Compound  Space group  System  experiment  Method  Remark  Result
Na2SnTeO6  #14  electrons  -  r2SCAN + SOC  -  highest power factor over relaxation time (300 K) 2.9 ×10¹⁰ W/(m K² s); highest power factor over relaxation time (600 K) 8.1 ×10¹⁰ W/(m K² s); highest power factor over relaxation time (900 K) 15 ×10¹⁰ W/(m K² s)
Sr2Mg(BO3)2  #12  electrons  -  r2SCAN + SOC  -  highest power factor over relaxation time (300 K) 3.5 ×10¹⁰ W/(m K² s); highest power factor over relaxation time (600 K) 12 ×10¹⁰ W/(m K² s); highest power factor over relaxation time (900 K) 25 ×10¹⁰ W/(m K² s)
CuCd2(PO4)2  P-1  -  -  r²SCAN  -  rms displacement along one axis at 0 K (Cu) 0.042 Å; rms displacement along one axis at 0 K (Cd) 0.040 Å; rms displacement along one axis at 0 K (P) 0.041 Å; rms displacement along one axis at 0 K (O) 0.059 Å
NbOI2  #5  -  -  r2SCAN + SOC  The undoped crystal's own electrons and holes change the coefficient by 10 μV/K or more up to 10¹⁹ per cm³ at 900 K, and the second set's often at heavier doping and lower temperature too. Those values, of which some even have their sign reversed, hang on the gap, and on giving electrons and holes the same relaxation time. r2SCAN usually makes a gap too narrow. HSE06 gives these bands a gap of 1.61 eV  undoped Seebeck coefficient (best conducting, 600 K) -973 μV/K; undoped Seebeck coefficient (best conducting, 900 K) -687 μV/K; undoped Seebeck coefficient (second, 600 K) -58 μV/K; undoped Seebeck coefficient (second, 900 K) -42 μV/K; undoped Seebeck coefficient (third, 600 K) 742 μV/K; undoped Seebeck coefficient (third, 900 K) 575 μV/K
Sb2SeS2  Pnma  -  -  HSE06 + SOC  -  undoped Seebeck coefficient (a, 600 K) 404 μV/K; undoped Seebeck coefficient (a, 900 K) 265 μV/K; undoped Seebeck coefficient (b, 600 K) -49 μV/K; undoped Seebeck coefficient (b, 900 K) -101 μV/K; undoped Seebeck coefficient (c, 600 K) 295 μV/K; undoped Seebeck coefficient (c, 900 K) 142 μV/K
BaSnSi2O6  #63  holes  -  HSE06 + SOC  The holes are so heavy that they may hop rather than move in bands, which the calculation assumes  Seebeck coefficient at 900 K (doping 1e+18 per cm³) 818 μV/K; Seebeck coefficient at 900 K (doping 1e+19 per cm³) 620 μV/K; Seebeck coefficient at 900 K (doping 1e+20 per cm³) 421 μV/K; Seebeck coefficient at 900 K (doping 1e+21 per cm³) 221 μV/K
CeHf7O16  #1  -  -  r²SCAN  -  strongest infrared line 357 cm-1; strongest infrared line's intensity 3469 km/mol; total infrared intensity 25895 km/mol; highest polar longitudinal frequency 768 cm-1
Nb2AlC MAX phase  #194  -  linear thermal expansion coefficient 8.8 10⁻⁶/K (powder, in the basal plane, 298 to 1073 K, high-temperature X-ray diffraction), linear thermal expansion coefficient 6.8 10⁻⁶/K (powder, along c, 298 to 1073 K, high-temperature X-ray diffraction)  r²SCAN  -  thermal expansion at 300 K (a) 6.7 ppm/K; thermal expansion at 300 K (b) 6.7 ppm/K; thermal expansion at 300 K (c) 5.6 ppm/K